- BiTe<sub>2</sub>I<sub>4</sub> [P-1, triclinic]: PET-OMat-S+D3(BJ) (machine-learned potential) bulk modulus 9 GPa
- Ca<sub>2</sub>TeF<sub>2</sub> [P-3m1, trigonal], biaxially strained by -1% in the (11-20) plane: DFT-PBEsol volume 20.1 Å³/atom
- ordered Cs<sub>0.5</sub>Li<sub>0.5</sub>O [C2/c, monoclinic]: DFT-PBEsol formation energy -1.24 eV/atom
- UCoGa [P-62m], +2.4% biaxial strain in the (0001) plane, other dimensions held: optB88-vdW+SOC net magnetic moment 0.34 μB/atom; vs experiment: unstrained UCoGa (P-62m): saturation moment per atom 0.2167 μB (spontaneous magnetization)